Within DFT-PBE, rhombohedral FeCo (#166) is found to have a total magnetic moment per atom of 0.00 μB/atom. Measurements on FeCo (Pm-3m) find a saturation moment per atom of 2.5 μB (0 K).
MnFe2Ni9 (P4/mmm) (-0.5% biaxial strain in the (001) plane) was studied in WC, where its total magnetic moment per atom equals 1.20 μB/atom.
RbCoMnF6 (C2/m) was studied in PBE+U, where its total magnetic moment per atom equals 0.33 μB/atom.
trigonal CeIn2As2 (#164) was studied in PW91, where its total magnetic moment per atom equals 0.00 μB/atom.
rhombohedral Co2Ba2CsF9 (#160) was studied in PBE+U, where its total magnetic moment per atom equals 0.00 μB/atom.
Within DFT-PBE, Co5Zn3Ge2 (Cmcm) is found to have a total magnetic moment per atom of 0.43 μB/atom.
rhombohedral Mn3KCs2F9 (#160) was studied in PBE+U, where its total magnetic moment per atom equals 0.33 μB/atom.
L12 Pd3Fe (#221) was studied in DFT-r2SCAN, where its total magnetic moment per atom equals 1.10 μB/atom. In experiments on it, the saturation moment per atom is 0.975 μB (Cu3Au type (L1_2)).
tetragonal CrW2O9 (#123) was studied in DFT-PBEsol, where its total magnetic moment per atom equals 0.02 μB/atom.
tetragonal Fe2BiLaO6 (#123) was studied in DFT-PBE, where its total magnetic moment per atom equals 0.57 μB/atom.
Within DFT-PBE, tetragonal AlCuNiTi (#99) (biaxially strained by -1.2% in the (001) plane) (remark: doubtful) is found to have a total magnetic moment per atom of 0.16 μB/atom.
Within PBE+U, orthorhombic ReVRbO6 (#46) is found to have a total magnetic moment per atom of 0.11 μB/atom.
Within DFT (LDA), tetragonal rutile VO2 is found to have a total magnetic moment per atom of 0.28 μB/atom.
trigonal Ga2Co6Mn3Ge (#164) was studied in DFT-PBE, where its total magnetic moment per atom equals 1.09 μB/atom.
Within DFT-PBE, Fe2Co3Ni3 (Pmmm) is found to have a total magnetic moment per atom of 1.52 μB/atom.
triclinic CuH4CoO4 (#2) was studied in optB86b-vdW, where its total magnetic moment per atom equals 0.40 μB/atom.
trigonal NiCo2Fe3 (#164) was studied in DFT-r2SCAN, where its total magnetic moment per atom equals 2.24 μB/atom.
Within mBJ, rhombohedral FeBiO3 (at a pressure of 7.5 GPa) is found to have a total magnetic moment per atom of 0.00 μB/atom. Measurements on FeBiO3 (perovskite) find a saturation moment per atom of 0.01 μB (in a saturating field, 5 K, weak ferromagnetism of canted antiferromagnet, epitaxial film, SQUID magnetometry).
NaMgNdHg (F-43m) (-2% uniaxial strain along [001]) was studied in DFT-PBE (remark: not the ground state), where its total magnetic moment per atom equals 0.98 μB/atom.
Within DFT-HSE06, orthorhombic NbRuO4 (#65) is found to have a total magnetic moment per atom of 0.18 μB/atom.
Within DFT-r2SCAN, orthorhombic Fe2SrGe2O7 (#63) is found to have a total magnetic moment per atom of 0.00 μB/atom.
tetragonal Ni4PdFe3Mn2 (#99) was studied in DFT-PBE, where its total magnetic moment per atom equals 1.84 μB/atom.
Within DFT-r2SCAN, cubic FeGaO3 (#221) is found to have a total magnetic moment per atom of 0.61 μB/atom. As measured, FeGaO3 (orthorhombic Pc2_1n, Pna21) has a saturation moment per atom of 0.09 μB (ceramic, 5 K, vibrating sample magnetometry).
Within DFT-PBEsol, trigonal NiCo2Cu3 (#164) is found to have a total magnetic moment per atom of 0.58 μB/atom.